- Ba<sub>2</sub>SrSi<sub>4</sub> (P4<sub>2</sub>/mnm): DFT-r2SCAN magnetic moment 0.00 μ_B/atom
- U<sub>2</sub>Ni<sub>9</sub>Al (Immm), He<sub>i</sub> defect: DFT-PBEsol interstitial helium binding energy -2.00 eV, excess volume of the cell with one added He atom over the pristine cell 4.8 Å^3, net spin moment change of the simulation cell after inserting one helium atom 0.00 Bohr magnetons
- chalcopyrite CuAlS<sub>2</sub>(110) slab: RPBE DFT-RPBE NH<sub>3</sub> adsorption energy -1.22 eV
- Pt<sub>2</sub>ZnAl(103) slab (P4/mmm): r2SCAN+rVV10 surface formation energy 1.62 J m⁻²
- Li<sub>2</sub>PdAl(111) slab (F-43m), sites: 2: RPA, on RPBE's structures CO adsorption energy E<sub>ads</sub> calculated within the random-phase approximation (RPA) -0.42 eV
- MgRhSb(101) slab (Pnma): r2SCAN+rVV10 surface formation energy 1.09 J m⁻²
- Ti4NiCd2 (I4/mmm): DFT-r2SCAN (remark: the magnetic order is undecided) magnetic moment 0.00 μ_B/atom
- Sr3AlN3 (P21/c): r2SCAN+rVV10 magnetic moment 0.00 μ_B/atom
- Zn<sub>3</sub>GaN<sub>3</sub> (R3m): DFT-r2SCAN ΔH<sub>f</sub> -0.16 eV atom⁻¹
- MgZnZrSiN4 (Pc): DFT-HSE06 calculated smallest direct band-gap energy E<sub>g</sub>,dir 4.82 eV
- K<sub>2</sub>PbOTe (P-1): DFT-r2SCAN magnetic moment 0.00 μ_B/atom
- CuHgTeBr (Pmma), H<sub>i</sub> defect: r2SCAN, against HSE06's band edges donor transition level below the conduction band minimum 1.03 eV, E<sub>A</sub> − E<sub>V</sub> 0.75 eV, distance of the deepest charge transition level from the closer band edge 0.75 eV, ΔE<sub>form</sub>(H_i, q = +1) at the VBM 0.90 eV
- AgGaGe2O6 (C2/c), (100) surface: DFT-r2SCAN surface formation energy 0.91 J m⁻²
- Os<sub>2</sub>HfSi (Fm-3m): DFT-r2SCAN ΔH<sub>f</sub> -0.52 eV atom⁻¹
- long-period superstructure ε-Cu<sub>3</sub>Sn(010) slab: RPBE (remark: on (010), next to Cu) RPBE energy barrier for O<sub>2</sub> dissociation from the molecularly adsorbed state 0.03 eV
- Nb<sub>2</sub>CoAl<sub>3</sub> (P6<sub>3</sub>/mmc): DFT-r2SCAN average vacancy-set energy 2.64 eV
- tetragonal AgO: DD-r2SCANH with spin-orbit coupling calculated VBM–CBM gap 0.52 eV [lab value: AgO (P21/c): band gap = 1.1 eV (upper end of a quoted experimental range)]
- Ba23SnMo8O48 (P1): r2SCANh atomic volume 16.5 Å^3/atom
- CuTaO3 (Pnma): r2SCANh ΔH<sub>f</sub> -2.25 eV atom⁻¹
- Bi2O3 (C2), (10-1) surface, slab: large: the study of adsorption in HSE06+D4 (starting from r2SCAN's structures) adsorption energy E<sub>ads</sub> of OH calculated using HSE06 with the D4 dispersion correction 1.61 eV
- 2H-LiNbS<sub>2</sub>: DFT-HSE06 calculated smallest direct band-gap energy E<sub>g</sub>,dir 1.99 eV, calculated E<sub>g</sub> (with SOC) 1.14 eV
- Mg2GeSeBrCl3 (P-3m1), S on Cl's site: r2SCAN+rVV10, against HSE06's band edges dopant acceptor ionization energy E<sub>A</sub> − E<sub>V</sub> 0.68 eV, distance of the deepest charge transition level from the closer band edge 0.68 eV
- BiMoO<sub>4</sub>Cl (Pca2<sub>1</sub>): DFT-HSE06 calculated smallest direct band-gap energy E<sub>g</sub>,dir 3.30 eV, calculated E<sub>g</sub> (with SOC) 3.21 eV
- Cu<sub>4</sub>Ti<sub>3</sub>O<sub>8</sub>(10-11) slab (R-3m): DFT-r2SCAN (remark: may be polar) surface formation energy 0.92 J m⁻²
- CsTaS3 (P21): r2SCAN+rVV10 elastic shear modulus 12 GPa, elastic modulus (E) 29 GPa
- CaCdIn(OH)S<sub>3</sub> (R-3m): HSE06+D3 ΔH<sub>f</sub> -1.31 eV atom⁻¹
- CaFe<sub>2</sub>As<sub>2</sub>(103) slab (I4/mmm): DFT-r2SCAN surface formation energy 0.68 J m⁻²
- Ir<sub>5</sub>ZnAl<sub>3</sub>Si (C2/m): DFT-r2SCAN density ρ 14.20 g/cm3, energy above the convex hull of competing phases 74 meV per atom, cohesive energy 6.03 eV atom⁻¹, DOS at the Fermi level 0.26 per eV per atom
- Sc<sub>3</sub>AlO<sub>6</sub> (Ia-3): DFT-HSE06 calculated VBM–CBM gap 4.85 eV
- BaCuSi<sub>2</sub>O<sub>6</sub> (Pc): DFT-HSE06 calculated smallest direct band-gap energy E<sub>g</sub>,dir 4.26 eV, density ρ 4.20 g/cm3
- Mg<sub>4</sub>Zn<sub>2</sub>As<sub>3</sub>N<sub>9</sub> (Cmc2<sub>1</sub>): HSEsol calculated VBM–CBM gap 3.79 eV
- Pa<sub>2</sub>CuAu<sub>3</sub> (Pmm2): DFT-r2SCAN B<sub>0</sub> 88 GPa